Computed values

As measured, FeO (Fm-3m) has an ordered moment of 4.03 μB (for Fe, for the composition Fe₀.₉₉O, at 8 K, by neutron diffraction, on a powder). FeO (C2/c) was studied in HSE, where its largest local moment equals 3.37 μ_B, its net magnetization equals 0.00 T and its magnetic energy difference ΔE = E_other − E_FM (lowest-energy other order) equals -31 meV per magnetic atom. a (001)-oriented ZrTi₄N₆ surface (Cmcm) was studied in r²SCAN, where its specific surface energy equals 1.9 J m⁻². Within r²SCAN, SnMo₂F₈ (P-1) is found to have a crystallographic density D_x of 4.15 g/cm³, an energy above the convex hull of competing phases of 19 meV/atom and an E_coh of 4.49 eV per atom. Within r²SCAN, Hf₂SbN (P6₃/mmc) is found to have a magnetic moment of 0.0 μ_B/atom. Within HSE, Ge₂Se₃ (P-31m) is found to have a magnetic moment of 0.0 μ_B/atom. Na₅Bi₆Te₁₂ (P-3m1) was studied in r2SCAN+rVV10, where its formation energy equals -0.6 eV per atom. Within r²SCAN, TlHfO(AsO₄) (Pna2₁) is found to have a magnetic moment of 0.0 μ_B/atom. Rb₆Mo₂O₉ (Fm-3m) was studied in r²SCAN, where its crystallographic density D_x equals 3.55 g/cm³, its energy above the convex hull of competing phases equals 42 meV/atom and its E_coh equals 4.49 eV per atom.